formula	symmetry	case	method	volume [Å³/atom]	lab value
Zr8Nb	I4/mmm	-	MACE-MPA-0 (machine-learned potential)	22.7	-
ordered Mg0.5Zn0.5Te	P3m1	-	r2SCAN	31.1	-
CrCo2	Cm	external pressure of 12 GPa	PET-OMat-S (machine-learned potential)	10.2	-
C10H2Cl2O2S2	P21/c	external pressure of 4 GPa	r2SCAN+D3(BJ)	11.7	C10H2Cl2O2S2 (P21/c) at ambient pressure: volume = 14.55 Å³/atom (100 K, diffraction)
NbMnFe	Imma	-1% uniaxial strain along [100]	PBEsol	12.4	-
TaMoTe4	Amm2	-	r2SCAN+rVV10	26.7	-
Ba2SrRu3O9	R-3m	-	r2SCAN	13.4	-
C4Br2F6Te	C2/c	-	rVV10	18.1	-